Crystal & Symmetry & Case & Theory & Remark & Formation energy per atom [eV/atom] & experiment \\
\hline
hexagonal Zr4AlSn & P-6m2 & - & DFT (PBE) & doubtful: it includes the strain energy of another functional's geometry & -0.41 & - \\
paraelectric LiNbO3 & R-3c & - & DFT (PBE) & - & -2.47 & LiNbO3 (rhombohedral, R3c): formation enthalpy -1342 kJ/mol, or -2.782 eV/atom (powder, 298 K, oxide melt solution calorimetry with thermochemical cycle) \\
cubic W3Al & Pm-3n & - & DFT (PBEsol) & - & -0.08 & - \\
Pb2HfSnO6 & P4/mmm & - & DFT (PBE) & - & -1.87 & - \\
MgHgZnSe3 & P3m1 & - & DFT (PBE) & doubtful: it includes the strain energy of another functional's geometry & -0.49 & - \\
trigonal In2GaAlO4 & P312 & - & DFT (PBEsol) & - & -1.89 & - \\
rhombohedral Li2BiNbO6 & R-3 & - & SCAN & doubtful: it includes the strain energy of another functional's geometry & -2.06 & - \\
trigonal Mo4SSeTe6 & P3m1 & - & rev-vdW-DF2 & - & -0.37 & - \\
rhombohedral ZnTiCS & R3m & - & DFT (PBE) & - & -0.15 & - \\
NbSnMo2S8 & P-6m2 & - & rVV10 & - & -0.75 & - \\
hexagonal Al2SeS & P-6m2 & - & r²SCAN+D3(BJ) & doubtful: it includes the strain energy of another functional's geometry & -0.93 & - \\
ZnAlC & F-43m & - & optB88-vdW & - & 0.76 & - \\
orthorhombic HfTi3O8 & Amm2 & - & DFT (PBE) & doubtful: it includes the strain energy of another functional's geometry & -3.22 & - \\
cubic AgCu2Ni & F-43m & - & DFT-LDA & - & 0.16 & - \\
tetragonal CoGa2Te4 & P-42m & - & DFT-LDA & doubtful: it includes the strain energy of another functional's geometry & -0.07 & - \\
rhombohedral Ge2Nb3C3Sn2 & R3m & - & DFT-LDA & - & 0.44 & - \\
tetragonal Mg2VAs2O9 & I4cm & - & PBE+U & - & -2.31 & - \\
monoclinic AuAlSb4O12 & P2/m & - & r2SCAN meta-GGA & doubtful: it includes the strain energy of another functional's geometry & -1.40 & - \\
triclinic NaLiY2S4 & P1 & P1 site ordering & DFT (PBEsol) & doubtful: it relaxed to a cell whose proportions differ from the given one's by over 8% & -1.86 & - \\
rhombohedral In4Al3GaS12 & R3 & - & DFT (PBE) & - & -0.69 & - \\
trigonal Ba3Zr2HfO9 & P-3m1 & - & revTPSS & doubtful: it includes the strain energy of another functional's geometry & -3.39 & - \\
tetragonal PrMnGa3 & P4/mmm & - & DFT (PBE) & - & -0.38 & - \\
tetragonal LiBeP & P4/nmm & - & WC & doubtful: it includes the strain energy of another functional's geometry & -0.59 & - \\
Hf3CN2 & C2/m & C2/m order with 44% unlike pairs & AM05 & doubtful: it includes the strain energy of another functional's geometry & -1.74 & - \\